Ba2YZrO6 in No. 12
functional: MS-B86bl
calculated VBM–CBM gap: 0.00 eV

ordered AsSeI0.25Br0.75 in No. 8
functional: rVV10
calculated VBM–CBM gap: 0.92 eV

PtS2Cl6 in No. 2, external pressure of 8 GPa
functional: DD-PBE0
calculated VBM–CBM gap: 2.92 eV

Sc4GaAs5 in No. 44
functional: HSE06
calculated VBM–CBM gap: 1.90 eV

CsAgCl2 in No. 129
functional: DSH+SOC
calculated VBM–CBM gap: 5.69 eV
measured: CsAgCl2 (Cmcm): band gap 4.17 eV (powder, UV-vis absorption)

RbK2ReO4 in No. 82, external pressure of 15 GPa
functional: HISS
calculated VBM–CBM gap: 4.49 eV

AuGaSnS4 in No. 82, fixed AgGaSnS4 cell
functional: RS-DDH
calculated VBM–CBM gap: 1.79 eV

KAs4O6Cl in P6/mmm
functional: r2SCAN0
calculated VBM–CBM gap: 5.71 eV

PdAl in P213, +1.5% shear strain between [110] and [001]
functional: HSE06
calculated VBM–CBM gap: 0.00 eV

Ca2Pt5AuAl4 in No. 65, uniaxial strain ∥ [001]: +0.75%
functional: HSE12
calculated VBM–CBM gap: 0.00 eV

NiAlAs in No. 216
functional: HSE06
calculated VBM–CBM gap: 0.00 eV

Ba2Al2O5 in C2/m
functional: DD-RSH-CAM
calculated VBM–CBM gap: 6.83 eV

cadmium metastannate in No. 161
functional: PBE0-1/3
calculated VBM–CBM gap: 3.98 eV
measured: CdSnO3 (Pnma): optical gap 3.0 eV (at an unstated temperature)

Cs2AcLaSe4 in No. 10
functional: r2SCAN+SOC
calculated VBM–CBM gap: 2.50 eV

Ti3TaSe6Te2 in P2/m, on the lattice of Hf3TaSe6Te2
functional: HSE06
calculated VBM–CBM gap: 0.00 eV

MgLu2N in No. 194
functional: r2SCAN
calculated VBM–CBM gap: 0.00 eV

zircon-type lutetium vanadate in No. 141
functional: PBEsol+DMFT
calculated VBM–CBM gap: 3.87 eV
measured: band gap 3.8 eV (single crystal)

NiZnSi in No. 131
functional: TM
calculated VBM–CBM gap: 0.00 eV

PtLi3 in No. 47
functional: HSE06
calculated VBM–CBM gap: 0.00 eV

Sr2ScPO6 in Fm-3m
functional: HISS+SOC
calculated VBM–CBM gap: 6.59 eV

Bi2Pd in No. 225
functional: PBEsol
calculated VBM–CBM gap: 0.00 eV
measured: Bi2Pd (phase not stated): band gap 0 eV (a metal, no gap)

Ca3MgN in No. 221, fixed Sr3MgN cell
functional: optB88-vdW
calculated VBM–CBM gap: 0.00 eV

ordered Mg0.2Hg0.2Zn0.6Se in No. 160, fixed MgHgZn3S5 cell
functional: r2SCANh
calculated VBM–CBM gap: 1.78 eV

Ba2CN2F2 in No. 164
functional: r2SCAN
calculated VBM–CBM gap: 3.85 eV

Sc6AlN7 in R-3
functional: HSE06
calculated VBM–CBM gap: 1.20 eV

ordered Cd0.75Zn0.25Te0.5S0.5 in No. 25
functional: HSE06
calculated VBM–CBM gap: 1.37 eV

YScIn2N4 in No. 160, uniaxial strain ∥ [0001]: -1%
functional: HSE06
calculated VBM–CBM gap: 2.26 eV

ZnSiS3 in R-3
functional: HSE06+D3
calculated VBM–CBM gap: 2.75 eV

ScLaAl2Si2 in No. 164
functional: WC
calculated VBM–CBM gap: 0.00 eV

Cu3ScAl2O6 in C2/m
functional: HSE06
calculated VBM–CBM gap: 3.56 eV

AlPO4 in P21, +2.4% biaxial strain in the (001) plane, other dimensions held
functional: HISS
calculated VBM–CBM gap: 8.18 eV
measured: unstrained AlPO4 (phase not stated): optical gap 8.1 eV

CdMn2TiO6 in No. 146, fixed CdMn2SnO6 cell
functional: N12-SX
calculated VBM–CBM gap: 2.30 eV